First-principles data

bcc tantalum(110) surface, d_slab = 21.1 Å
functional: PW91
WF: 4.76 eV
experiment: work function = 4.8 eV (bcc, (110) face)

tetragonal WSi2 (I4/mmm), (110) surface, 6.9 Å film
functional: DFT (PBEsol)
WF: 4.42 eV
experiment: WSi2 (I4/mmm): work function = 4.62 eV

In2Al5(100) surface (C2/m, no. 12), d_slab = 13.4 Å
functional: RPBE
WF: 3.77 eV

Hf2TiN3(10-10) surface (P-3m1, no. 164), d_slab = 5.4 Å
functional: DFT (PBE)
WF: 3.93 eV

hcp copper(0001) surface (P63/mmc, no. 194), d_slab = 10.6 Å
functional: revPBE
WF: 4.63 eV
experiment: Cu (fcc, Fm-3m): work function = 4.65 eV (polycrystal, photoelectric)

TaNb2C3(010) surface (Immm, no. 71), d_slab = 4.4 Å
functional: DFT (PBEsol)
WF: 3.41 eV

CoNi2Al3(100) surface (Cmmm, no. 65), d_slab = 6.1 Å
functional: DFT (PBEsol)
WF: 4.88 eV

TaNbC2(11-20) surface (P-6m2, no. 187), d_slab = 7.3 Å
functional: DFT (PBE)
WF: 4.07 eV

B1 yttrium arsenide(001) surface, d_slab = 8.7 Å
functional: DFT (PBEsol)
remark: doubtful
WF: 4.04 eV

BaPbSO6(110) surface (F-43m, no. 216), d_slab = 5.9 Å
functional: DFT (PBE)
remark: doubtful: the cells may differ in a second way, such as a distortion that only some of them made, so their differences needn't come from the stated change
WF: 3.98 eV

CdAg(11-20) surface (P-6m2, no. 187), d_slab = 10.5 Å
functional: DFT (PBEsol)
WF: 4.25 eV

Pd (palladium), (110)-oriented surface, d_slab = 5.6 Å
functional: DFT (PBE)
WF: 4.95 eV
experiment: work function = 5.2 eV (single crystal, (110) face, photoemission)

CaPd2As2, thin film exposing the (100) face, around 9 Å in thickness, indices relative to the ordered structure's axes
functional: DFT (r2SCAN)
WF: 4.15 eV

OsRuB4(110) surface (Pmm2, no. 25), d_slab = 4.9 Å
functional: DFT (PBE)
WF: 5.32 eV

NiAl5(100) surface (C2/m, no. 12), d_slab = 20.0 Å
functional: DFT-LDA
WF: 4.17 eV

Ca3Cu2O4Cl2(101) surface (I4/mmm, no. 139), d_slab = 3.8 Å
functional: DFT (r2SCAN)
WF: 5.23 eV